DFT results

HSE06 predicts that BaEuRu2Ir2Ge4 [C222] has a calculated band gap Eg of 0.00 eV.
PBEsol predicts that Ga3NO3 [R-3m] has a calculated band gap Eg of 1.85 eV.
r²SCAN predicts that tetragonal Ca2H4Pd [#139] has a calculated band gap Eg of 0.48 eV.
TASK predicts that cubic MgO4Zn3 [#215] (pressure: 8 GPa) has a calculated band gap Eg of 2.82 eV. In the lab, MgO4Zn3 (alloy, P63mc) shows a band gap of 3.83 eV (film, optical absorption).